Calculated properties

With r2SCAN, we obtain for antiperovskite Ca$_3$SnO a volume of 22.4 A^3/atom. Experimentally, Ca3SnO (Pm-3m) has a volume of 22.59 Å³/atom (diffraction).

Calculations on orthorhombic Cs$_2$Sn$_2$Cl$_5$I (Amm2) with mBEEF yield a volume of 38.2 A^3/atom.